compound & symmetry & method & remark & result & lab value \\
\hline
ZrFe$_{3}$Ge$_{2}$ & P6$_{3}$/mmc, hexagonal & r²SCAN & - & largest atomic moment 2.82 μB; magnetisation 0.00 T; size of the spin polarisation at Fermi level 0.00 %; lead of parallel spins over the best other order -52 meV per magnetic atom & - \\
BiMn$_{16}$Si$_{15}$O$_{48}$ & P1, triclinic & r2SCAN+U & the magnetic order is undecided & largest atomic moment 4.24 μB; magnetisation 0.01 T; lead of parallel spins over the best other order -9 meV per magnetic atom & - \\
LaPr$_{3}$Co$_{8}$As$_{8}$ & P4/mmm, tetragonal & r²SCAN & 4f moments left out; the magnetic order is undecided & largest atomic moment 1.01 μB; magnetisation 0.00 T; size of the spin polarisation at Fermi level 0.00 %; lead of parallel spins over the best other order -3 meV per magnetic atom & - \\
Ta5MnRu6 & Immm & r²SCAN & - & largest atomic moment 3.99 μB; magnetisation 0.37 T; size of the spin polarisation at Fermi level 59 %; lead of parallel spins over the best other order 25 meV per magnetic atom & - \\
NaSr$_{7}$Mg$_{16}$O$_{24}$ & Cm, monoclinic & PBE0 & the magnetic order is undecided & largest atomic moment 0.71 μB; magnetisation 0.02 T & - \\
TiIrSn & F$\bar{4}$3m, cubic & r²SCAN & - & largest atomic moment 0.60 μB; magnetisation 0.19 T; size of the spin polarisation at Fermi level 71 %; lead of parallel spins over the best other order 30 meV per magnetic atom & - \\
L12-ordered Fe$_{3}$Pt & - & r²SCAN & - & largest atomic moment 3.11 μB; magnetisation 2.08 T; size of the spin polarisation at Fermi level 77 %; lead of parallel spins over the best other order 118 meV per magnetic atom & ordered moment = 2.7 μB (for Fe), saturation moment per atom = 2.15 μB \\
Fe7Rh & Im-3m & r²SCAN & - & largest atomic moment 2.95 μB; magnetisation 2.40 T; size of the spin polarisation at Fermi level 69 %; lead of parallel spins over the best other order 176 meV per magnetic atom & - \\
MnCo$_{2}$Ga$_{4}$ & P4/mmm, tetragonal & r²SCAN & the magnetic order is undecided & largest atomic moment 3.10 μB; magnetisation 0.00 T; size of the spin polarisation at Fermi level 0.00 %; lead of parallel spins over the best other order -2 meV per magnetic atom & - \\
CrSO$_{4}$·3H$_{2}$O & Cc, monoclinic & r2SCAN+U & - & largest atomic moment 3.15 μB; magnetisation 0.00 T; lead of parallel spins over the best other order -2 meV per magnetic atom & - \\
Sr$_{4}$Zn$_{3}$Ga & Pmm2, orthorhombic & r²SCAN & - & largest atomic moment 0.04 μB; magnetisation 0.03 T; size of the spin polarisation at Fermi level 4 % & - \\
Ba$_{5}$CaIr$_{4}$O$_{18}$ & P1, triclinic & r²SCAN & - & largest atomic moment 0.95 μB; magnetisation 0.00 T; lead of parallel spins over the best other order -83 meV per magnetic atom & - \\
Mn$_{6}$Co$_{5}$Ge & Imm2, orthorhombic & r²SCAN & - & largest atomic moment 3.41 μB; magnetisation 1.53 T; size of the spin polarisation at Fermi level 100 %; lead of parallel spins over the best other order -100 meV per magnetic atom & - \\
Ba$_{4}$CoRe$_{2}$O$_{12}$ & R$\bar{3}$m, rhombohedral & r²SCAN & the magnetic order is undecided & largest atomic moment 2.63 μB; magnetisation 0.13 T; lead of parallel spins over the best other order 0.0 meV per magnetic atom & saturation moment per atom = 0.08421 μB (powder, 1.8 K, SQUID saturation magnetization) \\
Ti3In & P21/m & r²SCAN & - & largest atomic moment 1.16 μB; magnetisation 0.00 T; size of the spin polarisation at Fermi level 0.00 %; lead of parallel spins over the best other order -22 meV per magnetic atom & - \\
Sc4NiIr3 & I4/mmm & r²SCAN & the magnetic order is undecided & largest atomic moment 0.24 μB; magnetisation 0.00 T; size of the spin polarisation at Fermi level 0.00 %; lead of parallel spins over the best other order -2 meV per magnetic atom & - \\
TmNb$_{2}$Fe$_{9}$ & R$\bar{3}$m, rhombohedral & r²SCAN & 4f moments left out & largest atomic moment 2.67 μB; magnetisation 1.28 T; size of the spin polarisation at Fermi level 11 %; lead of parallel spins over the best other order 34 meV per magnetic atom & - \\
Hf$_{2}$CoPd & C2/m, monoclinic & r²SCAN & - & largest atomic moment 0.76 μB; magnetisation 0.00 T; size of the spin polarisation at Fermi level 0.00 %; lead of parallel spins over the best other order -12 meV per magnetic atom & - \\
Sc16Co24Ir7Ag & C2/m & r²SCAN & - & largest atomic moment 1.67 μB; magnetisation 0.00 T; size of the spin polarisation at Fermi level 0.00 %; lead of parallel spins over the best other order -6 meV per magnetic atom & - \\
Al15Sn8NbO32 & P1 & r²SCAN & - & largest atomic moment 0.73 μB; magnetisation 0.03 T & - \\
Cu$_{3}$SiO$_{4}$ & I$\bar{4}$2m, tetragonal & r2SCAN+U & - & largest atomic moment 0.55 μB; magnetisation 0.00 T; lead of parallel spins over the best other order -4 meV per magnetic atom & - \\
Y$_{16}$MgRu$_{15}$O$_{48}$ & P$\bar{1}$, triclinic & r²SCAN & the magnetic order is undecided & largest atomic moment 0.77 μB; magnetisation 0.20 T; lead of parallel spins over the best other order 2 meV per magnetic atom & - \\
Mn$_{4}$Ru$_{3}$Ga$_{2}$ & P$\bar{1}$, triclinic & r²SCAN & - & largest atomic moment 3.61 μB; magnetisation 0.00 T; size of the spin polarisation at Fermi level 0.00 %; lead of parallel spins over the best other order -286 meV per magnetic atom & - \\
BaFe$_{2}$O(PO$_{4}$)$_{2}$ & Pnma, orthorhombic & r2SCAN+U & - & largest atomic moment 4.03 μB; magnetisation 0.00 T; lead of parallel spins over the best other order -88 meV per magnetic atom & - \\
Na$_{6}$Sr$_{18}$CdRu$_{5}$O$_{36}$ & P$\bar{3}$, trigonal & r²SCAN & the magnetic order is undecided & largest atomic moment 1.52 μB; magnetisation 0.15 T; size of the spin polarisation at Fermi level 100 % & - \\
BaCo2Ge2 & I4/mmm & r²SCAN & - & largest atomic moment 1.32 μB; magnetisation 0.00 T; size of the spin polarisation at Fermi level 0.00 %; lead of parallel spins over the best other order -31 meV per magnetic atom & - \\
Sc2Co21B6 & Fm-3m & r²SCAN & - & largest atomic moment 2.14 μB; magnetisation 1.17 T; size of the spin polarisation at Fermi level 58 %; lead of parallel spins over the best other order 92 meV per magnetic atom & - \\
Cd$_{2}$Ru$_{2}$O$_{7}$ & Fd$\bar{3}$m, cubic & r²SCAN & - & largest atomic moment 1.34 μB; magnetisation 0.00 T; lead of parallel spins over the best other order -129 meV per magnetic atom & - \\
ZrCoGa$_{2}$ & I4mm, tetragonal & r²SCAN & the magnetic order is undecided & largest atomic moment 0.46 μB; magnetisation 0.00 T; size of the spin polarisation at Fermi level 0.00 %; lead of parallel spins over the best other order -1 meV per magnetic atom & - \\
KGd$_{2}$CuSe$_{4}$ & Cmcm, orthorhombic & r2SCAN+rVV10 & - & largest atomic moment 6.97 μB; magnetisation 0.00 T; lead of parallel spins over the best other order -4 meV per magnetic atom & - \\
Ag8PdGa7O16 & C2/m & r²SCAN & - & largest atomic moment 0.50 μB; magnetisation 0.00 T; lead of parallel spins over the best other order -16 meV per magnetic atom & - \\
Fe3P & I-4 & r²SCAN & - & largest atomic moment 2.66 μB; magnetisation 1.79 T; size of the spin polarisation at Fermi level 36 %; lead of parallel spins over the best other order 49 meV per magnetic atom & ordered moment = 1.25 μB (for Fe, neutron diffraction), saturation magnetisation = 1.19 T (tetragonal, 293 K) \\